Calculated properties

crystal & space group & system & theory & remark & calculated VBM–CBM gap [eV] & observed \\
\hline
monoclinic Zr-Mn-Au compound ZrMnAu & C2/m, #12 & under biaxial strain of -3% in the (010) plane & DFT-PBEsol & - & 0.00 & - \\
monoclinic In$_5$AlP$_6$ (indium aluminum phosphide) & Cm, #8 & uniaxial [001] strain of +3% & DFT-r2SCAN & - & 1.25 & - \\
β-GaS & - & initial space group P63/mmc & HSE06@PBE & - & 2.26 & band gap = 2.55 eV (derivative of transmittance and reflectance spectra) \\
trigonal CrMoN$_2$ (chromium molybdenum nitride) & P$\bar{3}$m1, #164 & under biaxial strain of -2% in the (10$\bar{1}$0) plane & DFT-PBEsol & doubtful & 0.00 & - \\
triclinic KLi$_4$NbO$_5$ (potassium lithium niobium oxide) & P$\bar{1}$, #2 & under biaxial strain of +3% in the (001) plane & optB88-vdW & - & 3.98 & - \\
rhombohedral InVC$_2$ (indium vanadium carbide) & R3m, #160 & under biaxial strain of +1.5% in the (11$\bar{2}$0) plane & DFT-PBE & - & 0.60 & - \\
InGaO$_3$ II & - & uniaxial [0001] strain of +3% & GW (G0W0@PBE) & - & 2.81 & unstrained InGaO3 (β-Ga2O3 type, C2/m): band gap = 3.3 eV (approximate) \\
cubic Sr$_2$TiGeO$_6$ & Fm$\bar{3}$m, #225 & lattice fixed to that of Sr$_2$HfGeO$_6$ & DFT-PBE & - & 2.19 & - \\